First-principles data

According to r²SCAN, Ba4Zn in I4/mmm has a largest local moment of 0.13 Bohr magnetons, a saturation magnetisation μ_0M_s of 0.00 T, an unsigned degree of spin polarisation at EF of 0.00 % and an E(lowest non-FM order) − E(FM) of -7 meV per magnetic atom.
According to r²SCAN+rVV10, CrNb4S8 in P6_3/mmc has a largest local moment of 2.62 Bohr magnetons, a saturation magnetisation μ_0M_s of 0.00 T, an unsigned degree of spin polarisation at EF of 0.00 % and an E(lowest non-FM order) − E(FM) of -9 meV per magnetic atom. Experiment gives it an ordered moment of 1.5 μB (for Cr, 4.2 K).
At the r²SCAN level, Al4DyFe in P2_1/m (remark: 4f moments left out) shows a largest local moment of 1.85 Bohr magnetons, a saturation magnetisation μ_0M_s of 0.00 T, an unsigned degree of spin polarisation at EF of 0.00 % and an E(lowest non-FM order) − E(FM) of -105 meV per magnetic atom.
At the r²SCAN level, LaIr2O6 in P-31m shows a largest local moment of 0.64 Bohr magnetons, a saturation magnetisation μ_0M_s of 0.00 T and an E(lowest non-FM order) − E(FM) of -7 meV per magnetic atom.
According to r²SCAN, Fe5Ga2Si in Pmmn has a largest local moment of 2.69 Bohr magnetons, a saturation magnetisation μ_0M_s of 0.00 T, an unsigned degree of spin polarisation at EF of 0.00 % and an E(lowest non-FM order) − E(FM) of -18 meV per magnetic atom.
At the r²SCAN level, Fe2Mn3Si3 in P6_3/mcm shows a largest local moment of 3.21 Bohr magnetons, a saturation magnetisation μ_0M_s of 1.55 T, an unsigned degree of spin polarisation at EF of 22 % and an E(lowest non-FM order) − E(FM) of 18 meV per magnetic atom.
According to r²SCAN, Co8InZr3 in P3m1 (remark: the magnetic order is undecided) has a largest local moment of 1.74 Bohr magnetons, a saturation magnetisation μ_0M_s of 0.73 T, an unsigned degree of spin polarisation at EF of 47 % and an E(lowest non-FM order) − E(FM) of 1 meV per magnetic atom.
According to r²SCAN, Mn3CoSi4 in R3 has a largest local moment of 2.11 Bohr magnetons, a saturation magnetisation μ_0M_s of 0.79 T, an unsigned degree of spin polarisation at EF of 57 % and an E(lowest non-FM order) − E(FM) of 33.8 meV per magnetic atom.
At the r²SCAN+U+rVV10 level, CuI2O6 in P2_1/m (remark: the magnetic order is undecided) shows a largest local moment of 0.74 Bohr magnetons, a saturation magnetisation μ_0M_s of 0.09 T and an E(lowest non-FM order) − E(FM) of 0.0 meV per magnetic atom.
At the r²SCAN level, MnRh3 in Pm-3m shows a largest local moment of 3.72 Bohr magnetons, a saturation magnetisation μ_0M_s of 0.00 T, an unsigned degree of spin polarisation at EF of 0.00 % and an E(lowest non-FM order) − E(FM) of -131 meV per magnetic atom.
At the r²SCAN level, B2Co3Sc in P6/mmm shows a largest local moment of 0.55 Bohr magnetons, a saturation magnetisation μ_0M_s of 0.00 T, an unsigned degree of spin polarisation at EF of 0.00 % and an E(lowest non-FM order) − E(FM) of -12 meV per magnetic atom.
According to r²SCAN+U, Li4Mn3O8 in C2/m (remark: the magnetic order is undecided) has a largest local moment of 2.62 Bohr magnetons, a saturation magnetisation μ_0M_s of 0.79 T and an E(lowest non-FM order) − E(FM) of 0.0 meV per magnetic atom.
According to r²SCAN, MnAl5 in P-62m has a largest local moment of 2.88 Bohr magnetons, a saturation magnetisation μ_0M_s of 0.00 T, an unsigned degree of spin polarisation at EF of 0.00 % and an E(lowest non-FM order) − E(FM) of -194 meV per magnetic atom.
According to r²SCAN+U, O9V3Zr in C2 (remark: the magnetic order is undecided) has a largest local moment of 0.67 Bohr magnetons, a saturation magnetisation μ_0M_s of 0.07 T and an E(lowest non-FM order) − E(FM) of 0.0 meV per magnetic atom.
At the r²SCAN level, Y2FeCo2 in Immm shows a largest local moment of 2.78 Bohr magnetons, a saturation magnetisation μ_0M_s of 0.00 T, an unsigned degree of spin polarisation at EF of 0.00 % and an E(lowest non-FM order) − E(FM) of -39 meV per magnetic atom.
At the r²SCAN level, CsNiO2 in C2/m (remark: the magnetic order is undecided) shows a largest local moment of 0.67 Bohr magnetons, a saturation magnetisation μ_0M_s of 0.00 T and an E(lowest non-FM order) − E(FM) of -1 meV per magnetic atom.
At the r²SCAN level, A15 Nb3Sn in Pm-3n (remark: the magnetic order is undecided) shows a largest local moment of 0.10 Bohr magnetons, a saturation magnetisation μ_0M_s of 0.08 T, an unsigned degree of spin polarisation at EF of 19 % and an E(lowest non-FM order) − E(FM) of 2 meV per magnetic atom.
According to r²SCAN, Ga2Mn in P4/mmm has a largest local moment of 2.53 Bohr magnetons, a saturation magnetisation μ_0M_s of 0.00 T, an unsigned degree of spin polarisation at EF of 0.00 % and an E(lowest non-FM order) − E(FM) of -30 meV per magnetic atom.
According to r²SCAN+U, Al2O5V in Pnnm has a largest local moment of 0.73 Bohr magnetons, a saturation magnetisation μ_0M_s of 0.00 T and an E(lowest non-FM order) − E(FM) of -2 meV per magnetic atom.
According to r²SCAN, Co4Hf3Si4 in Immm has a largest local moment of 0.56 Bohr magnetons, a saturation magnetisation μ_0M_s of 0.15 T, an unsigned degree of spin polarisation at EF of 1 % and an E(lowest non-FM order) − E(FM) of 6 meV per magnetic atom.
According to r²SCAN, LiO8 in R-3m (remark: the magnetic order is undecided) has a largest local moment of 0.53 Bohr magnetons, a saturation magnetisation μ_0M_s of 0.32 T and an unsigned degree of spin polarisation at EF of 100 %.
At the r²SCAN level, B4Co4Y in P4_2/nmc (remark: the magnetic order is undecided) shows a largest local moment of 0.79 Bohr magnetons, a saturation magnetisation μ_0M_s of 0.00 T, an unsigned degree of spin polarisation at EF of 0.00 % and an E(lowest non-FM order) − E(FM) of -2 meV per magnetic atom.
At the r²SCAN+U level, Ga4O8V in C2/m (remark: the magnetic order is undecided) shows a largest local moment of 0.82 Bohr magnetons, a saturation magnetisation μ_0M_s of 0.08 T and an E(lowest non-FM order) − E(FM) of 0.0 meV per magnetic atom.
At the r²SCAN level, β-Cu2O7V2 shows a largest local moment of 0.66 Bohr magnetons, a saturation magnetisation μ_0M_s of 0.00 T and an E(lowest non-FM order) − E(FM) of -17 meV per magnetic atom. Experimentally, Cu2O7V2 (Fdd2) has an ordered moment of 0.93 μB (for Cu, neutron diffraction).
According to r²SCAN, FeC2O4·2H2O in C2/c (remark: the magnetic order is undecided) has a largest local moment of 3.45 Bohr magnetons and a saturation magnetisation μ_0M_s of 0.37 T.
At the r²SCANh level, Cs2VF5 in Pnma shows a largest local moment of 1.51 Bohr magnetons, a saturation magnetisation μ_0M_s of 0.00 T and an E(lowest non-FM order) − E(FM) of -6 meV per magnetic atom.
According to r²SCAN, Ca3Mg2Ni13 in R-3m has a largest local moment of 0.55 Bohr magnetons, a saturation magnetisation μ_0M_s of 0.22 T, an unsigned degree of spin polarisation at EF of 40 % and an E(lowest non-FM order) − E(FM) of 12 meV per magnetic atom.
According to r²SCAN, GeMn in P6_3/mmc has a largest local moment of 3.32 Bohr magnetons, a saturation magnetisation μ_0M_s of 1.10 T and an unsigned degree of spin polarisation at EF of 25 %. Measurements on GeMn (B20 cubic, P213) find an ordered moment of 1.83 μB (for Mn, 10 K, neutron powder diffraction). Measurements on GeMn (cubic B20 (FeSi type), P213) find a saturation moment per atom of 1 μB (ceramic, high-field magnetisation).
At the HSE level, O9Sc2V4 in P-3c1 shows a largest local moment of 1.50 Bohr magnetons, a saturation magnetisation μ_0M_s of 0.00 T and an E(lowest non-FM order) − E(FM) of -7 meV per magnetic atom.
At the r²SCAN level, La3NiGe2 in Pnma (remark: the magnetic order is undecided) shows a largest local moment of 0.11 Bohr magnetons, a saturation magnetisation μ_0M_s of 0.07 T and an unsigned degree of spin polarisation at EF of 51 %.
According to r²SCAN, Ca6MnN5 in P6_3/mcm has a largest local moment of 1.63 Bohr magnetons, a saturation magnetisation μ_0M_s of 0.00 T and an E(lowest non-FM order) − E(FM) of -4 meV per magnetic atom.
At the r²SCAN level, CoGaMn2 in Fm-3m shows a largest local moment of 3.44 Bohr magnetons, a saturation magnetisation μ_0M_s of 1.91 T, an unsigned degree of spin polarisation at EF of 5 % and an E(lowest non-FM order) − E(FM) of 87 meV per magnetic atom. In experiments on CoGaMn2 (F-43m), the net moment is 0.512 μB/atom (at 2 K, by magnetometry, on a single crystal).